{"compound": "Ga3PAs2", "space_group": "P3m1", "system": "(0001) biaxial strain, ε = +1.5%", "method": "DFT (PBE)", "volume [Å³ per atom]": 23}
{"compound": "Al2SbCl", "space_group": "R-3m", "method": "PET-OMat-S (machine-learned potential)", "volume [Å³ per atom]": 25}
{"compound": "BaMnSb2", "space_group": "I4/mmm", "system": "(001) biaxial strain, ε = -1.2%", "method": "MACE-MPA-0 (machine-learned potential)", "remark": "not the ground state", "volume [Å³ per atom]": 30, "measured": "unstrained BaMnSb2 (I4/mmm): volume 31.22 Å³/atom (diffraction)"}
{"compound": "AgFeC2O6", "space_group": "R-3", "system": "-1% uniaxial strain along [0001]", "method": "PET-OMat-S (machine-learned potential)", "remark": "not the ground state", "volume [Å³ per atom]": 11}